Nb2Co in P-3m1 (ε_biax = -2% in the (0001) plane) was studied in PBEsol, where its average volume per atom equals 15 Å³ per atom.
BaCuAs in I41md was studied in PBEsol, where its average volume per atom equals 24 Å³ per atom.
Fe2TlO3 in Cmcm was studied in PBEsol, where its average volume per atom equals 18 Å³ per atom.
Within r2SCAN, ZnMn2TiO6 in R3 is found to have an average volume per atom of 10 Å³ per atom.
HgZn2Te3 in Imm2 was studied in AM05, where its average volume per atom equals 31 Å³ per atom.
Within r2SCAN, CaMg2AsSb in P3m1 is found to have an average volume per atom of 26 Å³ per atom.
Within r2SCAN, YNi2B2 in Fddd (-1% strain applied along the [001] axis) is found to have an average volume per atom of 12 Å³ per atom.
Within PBEsol, NaLi2Rh3S6 in R-3 is found to have an average volume per atom of 16 Å³ per atom.
HfTi3O8 in Immm (+0.8% strain applied along the [100] axis) was studied in HSE06, where its average volume per atom equals 11 Å³ per atom.
Within PET-OMAD-S (machine-learned potential), Cd2GeSe4 in Fmm2 is found to have an average volume per atom of 28 Å³ per atom.
SnBi4S7 in Cm was studied in HSE06, where its average volume per atom equals 27 Å³ per atom.
Within r²SCAN+D3(BJ), C4N5S3 in P-1 is found to have an average volume per atom of 14 Å³ per atom. Measurements on C4N5S3 (P-1) find a volume of 13.91 Å³/atom (293 K, diffraction).
Within r2SCAN, Ni5GeSi in P4/mmm (ε_biax = -1% in the (110) plane) is found to have an average volume per atom of 11 Å³ per atom.
Within PBEsol, C15 UAl2 (+2.4% strain applied along the [001] axis) is found to have an average volume per atom of 19 Å³ per atom.
Within PBEsol, Pd7Au in Fm-3m is found to have an average volume per atom of 15 Å³ per atom.
LiLuNiPb in F-43m (ε_biax = +1.5% in the (001) plane) was studied in PBEsol, where its average volume per atom equals 17 Å³ per atom.